crystal & symmetry & case & theory & remark & computed least direct gap [eV] & experimental value \\
\hline
orthorhombic perovskite GaLaO3 & - & - & HSE06+D3 & - & 5.84 & band gap 4.4 eV (orthorhombic perovskite) \\
monoclinic B3NaO5 & P21/c & - & optB86b-vdW & - & 5.30 & - \\
Cd2SnO4 & Pbam & on the r2SCAN structure & DD-RSH-CAM with spin-orbit coupling & - & 3.02 & - \\
BaSm2CuO5 & Pnma & - & PBEsol & 4f levels left out & 0.78 & - \\
tellurantimony (Sb2Te3) & - & - & r2SCAN0 & - & 1.32 & - \\
orthorhombic sodium zinc tin sulfide Na2ZnSn2S6 & Fdd2 & - & B3LYP & - & 2.99 & band gap 2.71 eV (orthorhombic) \\
orthorhombic GeS & Pnma & cell and ions relaxed in r2SCAN+rVV10 & G0W0 from r2SCAN & - & 1.84 & smallest direct gap 1.6 eV (single crystal, room-temperature absorption) \\
cubic O3Y2 & - & with r2SCAN cell and atomic positions & G0W0 from r2SCAN & - & 6.24 & band gap 5.6 eV (approximate value) \\
monoclinic Cl3Cr & - & - & revPBE+D3 & D3 may have made this false & 1.92 & optical gap 3.1 eV (monoclinic layered, optical transmission) \\
Mg3Al2Si3O12 & Ia-3d & on the r2SCAN structure & CAM-B3LYP & - & 10.51 & band gap 8.7 eV (pyrope, 300 K, normal-incidence specular reflectance) \\
orthorhombic thorium selenide Th2Se5 & Pbcn & - & r2SCAN0 & - & 2.40 & - \\
TlCl & Pm-3m & on the r2SCAN+rVV10 structure & evGW0 & - & 3.80 & smallest direct gap 3.41 eV (CsCl structure, 4.2 K, X6+ to X6-) \\
α-GeSe & - & cell and ions relaxed in r2SCAN+rVV10 & r2SCAN0 & - & 2.15 & smallest direct gap 1.21 eV (orthorhombic layered, 300 K, photoreflectance) \\
α-CdSO4 & Pmn21 & - & HSEsol & - & 5.63 & - \\
CaC2-type BaC2 & - & - & optB88-vdW & - & 2.32 & - \\
orthorhombic cesium copper chloride Cs2CuCl4 & Pnma & - & BLYP & - & 0.62 & - \\